First-principles data

With HSE, we obtain for Al7PSb6 in I-4m2, No. 119 (+1% axial strain in the [100] direction) a volume of 28.1 Å³ per atom.
Calculations on Co2Mo3Ni2Ta in Fmm2, No. 42 with r2SCAN+rVV10 (remark: doubtful: it includes the strain energy of another functional's geometry) yield a formation energy of 0.04 eV/atom.
Calculations on C8H14O4 in P1, No. 1 (+0.5% (010) biaxial strain) with HSE06+D3(BJ) yield a theoretical electronic band gap of 6.79 eV.
With HISS, we obtain for niobium ditelluride in P-6m2, No. 187 (-3% [1-100] uniaxial strain, lateral dimensions fixed) a theoretical electronic band gap of 0.00 eV. In the lab, unstrained NbTe2 (C2/m) shows a band gap of 0 eV (a metal, no gap).
Calculations on AgCo2 in I4/mcm, No. 140 with HSE yield a theoretical electronic band gap of 0.00 eV.
Calculations on NbRu3VW in P4mm, No. 99 with MN15-L yield a DOS near EF (about ±0.2 eV) of 0.864 states/eV per atom.
Calculations on Al4As4InSb in R3m, No. 160 with GGA-PBEsol yield a theoretical minimum direct band gap of 0.496 eV.
Calculations on NbSb2Sr in R-3m, No. 166 with PET-OMAD-S (machine-learned potential) yield a volume of 27.0 Å³ per atom.
Calculations on Ag3F2S in Immm, No. 71 with SevenNet-l3i5 (machine-learned potential) yield a formation energy of -0.68 eV/atom.
Calculations on Ba3O9Sc4 in R-3, No. 148 with r²SCAN yield a formation energy of -3.56 eV/atom.
With MS2, we obtain for BaSrCa4P2As2 in I4mm a volume of 35.0 Å³ per atom.
With DFT-LDA, we obtain for AgIn3Ir2Y3 in P-62m, No. 189 (under 2 GPa pressure) a theoretical electronic band gap of 0.00 eV.